First-principles data

| Formula | Symmetry | System | Theory | Remark | V/N [A^3/atom] | lab value |
|---|---|---|---|---|---|---|
| In2Ga2AlAs2P3 | Cm | - | r2SCAN meta-GGA | - | 23.3 | - |
| HfFe5 | P2/m | - | DFT (PBEsol) | doubtful: it relaxed to a cell whose proportions differ from the given one's by over 8% | 12.3 | - |
| MgI2 (magnesium diiodide) | R-3m | - | HSE06+D3 | - | 35.4 | MgI2 (P-3m1): volume 34.18 Å³/atom (150 K, diffraction) |
| 1T-HfSe2 | P-3m1 | - | PET-MAD-S 1.6+D3(BJ) (machine-learned potential) | - | 25.1 | - |
| Cd2SnGeP4 | I-4 | - | optB88-vdW | - | 25.1 | - |
| Ti3Mo5 | P4mm | - | r2SCAN meta-GGA | - | 15.9 | - |
| NbOBr2I | C2/m | - | SevenNet-l3i5+D3(BJ) (machine-learned potential) | - | 27.5 | - |
| PtNi2Si4 | R-3m | - | DFT (PBEsol) | - | 13.5 | - |
| SnBr2 (tin dibromide) | C2/m | at 2 GPa | rVV10 | - | 29.8 | - |
| Si2Ge3C | Imm2 | - | HSEsol | - | 17.5 | - |
| AlIn3N2PAs | P1 | -1% uniaxial strain along [001] | r2SCAN+D3(BJ)-ATM | - | 18.7 | - |
| LaGaO3 (lanthanum gallium oxide) | P63/mmc | - | r2SCAN+D3(BJ) | - | 14.1 | LaGaO3 (Pnma): volume 11.74 Å³/atom (diffraction) |
| Ag2ScBO4 | I-4 | - | WC | - | 12.0 | - |
| FePd (iron palladium) | I41/amd | - | OFR2 | - | 13.3 | - |
| NbRuIrCo | Pmmm | - | mBEEF | - | 13.4 | - |
| YB | P21/m | - | r2SCAN meta-GGA | - | 18.5 | - |
| Rb2LaBiTe4 | P2/m | - | r2SCAN+SOC | - | 40.5 | - |
| Ba5P4 | Cmce | biaxial ε_∥ = +3%, (001) plane | CHGNet 0.3.0+D3(BJ) (machine-learned potential) | - | 32.6 | unstrained Ba5P4 (Pnma): volume 32.10 Å³/atom (diffraction) |
| NbIrCuPt | Pmmm | - | r2SCAN meta-GGA | - | 14.7 | - |
| In5Ga2N5As2 | R3m | at 3 GPa | HSE06 hybrid DFT | - | 16.9 | - |
| Bi2N | R-3m | - | HSE06+D3(BJ) | - | 20.2 | - |
| Hf3TiC2N2 | P-6m2 | - | r2SCAN+rVV10 | - | 11.5 | - |
| In3SbTe2 (indium antimony telluride) | C2/m | - | OFR2 | - | 28.5 | - |
| AuCuIn2O4 | P-6m2 | at 4 GPa | r2SCAN meta-GGA | - | 13.8 | - |